DFT results

r2SCAN run on V-Ru-Rh-Ir compound VRuRh3Ir (Amm2) finished: volume = 13.6 Å³ per atom
r2SCAN run on gallium aluminum sulfide (GaAl3S6) (Pc) finished: volume = 21.9 Å³ per atom
r2SCAN run on orthorhombic Ruddlesden–Popper La4Ni3O10 (Cmce) finished: volume = 12.2 Å³ per atom [experiment: volume = 12.16 Å³/atom (diffraction)]
r2SCAN run on MgAl4SiP6 (P21) finished: volume = 20.6 Å³ per atom